| compound | space group | functional | remark | highest phonon wavenumber at q = 0 (without LO–TO splitting) [cm^-1] | measured |
|---|---|---|---|---|---|
| α-KHF2 | I4/mcm | BLYP | without LO-TO splitting | 1348 | highest zone-centre phonon = 1450 cm⁻¹ (infrared absorption between 90 and 293 K) |
| xenotime thulium phosphate | - | revTPSS | without LO-TO splitting | 1046 | highest zone-centre phonon = 1065 cm⁻¹ (single crystal, 295 K, polarised Raman scattering) |